triclinic C₁₄H₁₂N₂S₄ (P1̄), at 2 GPa
functional: HSE06+D3
lattice constant a: 4.189 Å
b-axis lattice constant: 8.689 Å
lattice constant c: 9.313 Å
crystallographic density D_x: 1.719 g/cc
avg. NN distance r_NN: 1.195 Å

rhombohedral Ge₄Sb₂S₇ (R3̄m), -3% uniaxial strain along [1-100]
functional: r2SCAN+rVV10
lattice constant a: 3.755 Å
lattice constant c: 65.84 Å
crystallographic density D_x: 4.615 g/cc
avg. NN distance r_NN: 2.633 Å
shortest Ge–X distance (X in the first shell): 2.634 Å
longest center-to-vertex distance in the Ge coordination polyhedron: 2.701 Å

tetragonal LaTaN₂O (P4mm)
functional: hybrid DFT (HSE06)
lattice constant a: 4.052 Å
lattice constant c: 4.121 Å
crystallographic density D_x: 8.928 g/cc
avg. NN distance r_NN: 2.080 Å

trigonal PdNi₄Cu₄In₃ (P3m1)
functional: DFT (r2SCAN)
lattice constant a: 4.224 Å
lattice constant c: 10.53 Å
crystallographic density D_x: 9.593 g/cc
avg. NN distance r_NN: 2.533 Å
shortest In–X distance (X in the first shell): 2.484 Å
longest center-to-vertex distance in the In coordination polyhedron: 3.108 Å

tetragonal NaCu₂VS₄ (P4̄2m), +1.2% uniaxial strain along [110]
functional: hybrid DFT (HSE06)
lattice constant a: 5.459 Å
lattice constant c: 6.858 Å
crystallographic density D_x: 2.676 g/cc
avg. NN distance r_NN: 2.281 Å
shortest S–X distance (X in the first shell): 2.168 Å
longest center-to-vertex distance in the S coordination polyhedron: 2.313 Å

C10H6Se2 (P-1)
functional: HSE06+D3
lattice constant a: 5.752 Å
b-axis lattice constant: 7.910 Å
lattice constant c: 10.00 Å
crystallographic density D_x: 2.146 g/cc
avg. NN distance r_NN: 1.237 Å
shortest C–X distance (X in the first shell): 1.079 Å

triclinic C₉H₄Cl₃IO (P1̄), at 3 GPa
functional: r2SCAN+D3(BJ)
lattice constant a: 3.850 Å
b-axis lattice constant: 9.811 Å
lattice constant c: 12.76 Å
crystallographic density D_x: 2.616 g/cc
avg. NN distance r_NN: 1.331 Å
shortest Cl–X distance (X in the first shell): 1.712 Å
measured: C9H4Cl3IO (P-1): a = 4.266, b = 10.494, c = 13.381 Å (single crystal, 296 K, single-crystal X-ray diffraction, on the paper's own axes)

monoclinic Ti₂ZrMoS₈ (P2/m)
functional: rVV10
lattice constant a: 6.030 Å
b-axis lattice constant: 3.466 Å
lattice constant c: 11.56 Å
crystallographic density D_x: 3.708 g/cc
avg. NN distance r_NN: 2.467 Å
lattice parameter β (conventional cell): 90.17 deg

rhombohedral Mg₂Cd₅Te₇ (R3m)
functional: DFT (r2SCAN)
lattice constant a: 4.621 Å
lattice constant c: 79.05 Å
crystallographic density D_x: 5.124 g/cc
avg. NN distance r_NN: 2.821 Å

monoclinic KFeSe₂ (C2/c), -1.5% biaxial strain in the (001) plane
functional: DFT (r2SCAN)
lattice constant a: 7.237 Å
b-axis lattice constant: 11.59 Å
lattice constant c: 5.680 Å
crystallographic density D_x: 3.842 g/cc
avg. NN distance r_NN: 2.622 Å
shortest K–X distance (X in the first shell): 3.427 Å

rhombohedral Te₂Se (R3m), at 1.5 GPa
functional: HSE06+D3
lattice constant a: 3.993 Å
lattice constant c: 18.86 Å
crystallographic density D_x: 6.393 g/cc
avg. NN distance r_NN: 2.857 Å
shortest Se–X distance (X in the first shell): 2.804 Å
longest center-to-vertex distance in the Se coordination polyhedron: 2.804 Å

orthorhombic ordered Mg₀.₂₅Hg₀.₅Zn₀.₂₅Te (Pmm2), -3% uniaxial strain along [001]
functional: hybrid DFT (HSE06)
lattice constant a: 4.600 Å
b-axis lattice constant: 9.232 Å
lattice constant c: 6.218 Å
crystallographic density D_x: 6.296 g/cc
avg. NN distance r_NN: 2.732 Å
shortest Te–X distance (X in the first shell): 2.659 Å

hexagonal GaTe (P63/mmc), at 2 GPa
functional: r2SCAN+D3(BJ)
lattice constant a: 4.011 Å
lattice constant c: 16.35 Å
crystallographic density D_x: 5.754 g/cc
avg. NN distance r_NN: 2.520 Å
shortest Te–X distance (X in the first shell): 2.639 Å
longest center-to-vertex distance in the Te coordination polyhedron: 2.639 Å
measured: GaTe (GaS type, P63/mmc) at ambient pressure: a = 4.06, c = 16.96 Å; GaTe (monoclinic, C2/m) at ambient pressure: density = 5.44 g/cm³

MoReS2Te2 (Imm2)
functional: DFT (r2SCAN)
lattice constant a: 7.025 Å
b-axis lattice constant: 7.350 Å
lattice constant c: 10.31 Å
crystallographic density D_x: 7.505 g/cc
avg. NN distance r_NN: 2.494 Å
shortest Te–X distance (X in the first shell): 2.794 Å

trigonal Zr₂CuAsP (P3m1), at 5 GPa
functional: DFT (r2SCAN)
lattice constant a: 3.817 Å
lattice constant c: 13.24 Å
crystallographic density D_x: 6.995 g/cc
avg. NN distance r_NN: 2.470 Å
shortest Cu–X distance (X in the first shell): 2.205 Å
longest center-to-vertex distance in the Cu coordination polyhedron: 2.209 Å

hexagonal PtCu₆In (P6̄m2), at 2.5 GPa
functional: DFT (r2SCAN)
lattice constant a: 5.279 Å
lattice constant c: 4.282 Å
crystallographic density D_x: 11.11 g/cc
avg. NN distance r_NN: 2.572 Å
shortest Cu–X distance (X in the first shell): 2.509 Å
longest center-to-vertex distance in the Cu coordination polyhedron: 2.770 Å

orthorhombic Y₄IrTe₃ (Cmmm), P2/m order
functional: DFT (r2SCAN)
lattice constant a: 8.843 Å
b-axis lattice constant: 12.31 Å
lattice constant c: 4.219 Å
crystallographic density D_x: 6.729 g/cc
avg. NN distance r_NN: 2.930 Å

tetragonal Ti₃Ru₂Ir (I4/mmm), +1.2% biaxial strain in the (001) plane
functional: DFT (r2SCAN)
lattice constant a: 4.403 Å
lattice constant c: 18.28 Å
crystallographic density D_x: 10.08 g/cc
avg. NN distance r_NN: 2.670 Å
shortest Ti–X distance (X in the first shell): 2.665 Å
longest center-to-vertex distance in the Ti coordination polyhedron: 3.114 Å

tetragonal Sc₆AlGaO (I4̄m2)
functional: DFT (r2SCAN)
lattice constant a: 6.213 Å
lattice constant c: 8.785 Å
crystallographic density D_x: 3.745 g/cc
avg. NN distance r_NN: 2.387 Å

MgGeZnSe3 (P3m1), at 1.5 GPa
functional: hybrid DFT (HSE06)
lattice constant a: 3.857 Å
lattice constant c: 9.399 Å
crystallographic density D_x: 5.476 g/cc
avg. NN distance r_NN: 2.703 Å
shortest Mg–X distance (X in the first shell): 2.718 Å
longest center-to-vertex distance in the Mg coordination polyhedron: 2.722 Å

orthorhombic La₂Ni₃ (Cmce)
functional: DFT (r2SCAN)
lattice constant a: 4.966 Å
b-axis lattice constant: 9.571 Å
lattice constant c: 7.961 Å
crystallographic density D_x: 7.967 g/cc
avg. NN distance r_NN: 2.658 Å
shortest Ni–X distance (X in the first shell): 2.483 Å
measured: a = 5.114, b = 9.732, c = 7.907 Å (diffraction, on the paper's own axes)

trigonal La₆Co₂Pd (P3̄1m), P-31m order with 67% unlike pairs
functional: DFT (r2SCAN)
lattice constant a: 7.130 Å
lattice constant c: 6.771 Å
crystallographic density D_x: 5.891 g/cc
avg. NN distance r_NN: 2.777 Å

YbI2 (Pnma)
functional: DFT-PBEsol
remark: doubtful
lattice constant a: 11.90 Å
b-axis lattice constant: 4.523 Å
lattice constant c: 8.027 Å

rhombohedral Ga₄BP₅ (R3m), at 9 GPa
functional: hybrid DFT (HSE06)
lattice constant a: 3.635 Å
lattice constant c: 45.08 Å
crystallographic density D_x: 4.293 g/cc
avg. NN distance r_NN: 2.187 Å
shortest Ga–X distance (X in the first shell): 2.262 Å
longest center-to-vertex distance in the Ga coordination polyhedron: 2.298 Å

trigonal LaPtSbO₆ (P312)
functional: hybrid DFT (HSE06)
lattice constant a: 5.260 Å
lattice constant c: 5.201 Å
crystallographic density D_x: 7.352 g/cc
avg. NN distance r_NN: 2.044 Å
shortest Pt–X distance (X in the first shell): 2.007 Å
longest center-to-vertex distance in the Pt coordination polyhedron: 2.007 Å

kesterite Cu₂ZnGeTe₄, +1.5% uniaxial strain along [001]
functional: DFT (r2SCAN)
lattice constant a: 5.991 Å
lattice constant c: 12.17 Å
crystallographic density D_x: 5.895 g/cc
avg. NN distance r_NN: 2.584 Å
shortest Te–X distance (X in the first shell): 2.560 Å
longest center-to-vertex distance in the Te coordination polyhedron: 2.650 Å
measured: unstrained Cu2ZnGeTe4 (stannite, I-42m): density = 6.067 g/cm³ (300 K, X-ray)

orthorhombic Zr₂Ti₄GeAs₂ (Amm2), +1% biaxial strain in the (001) plane
functional: DFT (r2SCAN)
lattice constant a: 3.731 Å
b-axis lattice constant: 12.42 Å
lattice constant c: 6.972 Å
crystallographic density D_x: 6.129 g/cc
avg. NN distance r_NN: 2.659 Å
shortest Ge–X distance (X in the first shell): 2.518 Å

C6H12N3OP (R3m), at 4 GPa
functional: HSE06+D3
lattice constant a: 8.726 Å
lattice constant c: 7.071 Å
crystallographic density D_x: 1.850 g/cc
avg. NN distance r_NN: 1.170 Å
shortest C–X distance (X in the first shell): 1.087 Å
longest center-to-vertex distance in the C coordination polyhedron: 1.091 Å
measured: C6H12N3OP (R3m) at ambient pressure: a = 9.28, c = 7.301 Å (diffraction)

triclinic C₁₀F₂₂ (P1̄)
functional: rVV10
remark: doubtful
lattice constant a: 5.011 Å
b-axis lattice constant: 5.078 Å

C6H12AgN2O8 (P-1), +1.2% biaxial strain in the (001) plane
functional: r2SCAN+D3(BJ)
lattice constant a: 4.719 Å
b-axis lattice constant: 6.504 Å
lattice constant c: 8.983 Å
crystallographic density D_x: 2.180 g/cc
avg. NN distance r_NN: 1.156 Å
shortest N–X distance (X in the first shell): 1.287 Å

tetragonal MoMn₂Al₅ (I4/mmm)
functional: DFT (r2SCAN)
lattice constant a: 3.822 Å
lattice constant c: 15.49 Å
crystallographic density D_x: 5.001 g/cc
avg. NN distance r_NN: 2.635 Å
shortest Al–X distance (X in the first shell): 2.613 Å
longest center-to-vertex distance in the Al coordination polyhedron: 2.824 Å

tetragonal Rb₂FeF₅ (P4/mmm), +1.5% uniaxial strain along [001]
functional: hybrid DFT (HSE06)
lattice constant a: 6.281 Å
lattice constant c: 4.025 Å
crystallographic density D_x: 3.365 g/cc
avg. NN distance r_NN: 2.199 Å
shortest F–X distance (X in the first shell): 1.911 Å
longest center-to-vertex distance in the F coordination polyhedron: 2.013 Å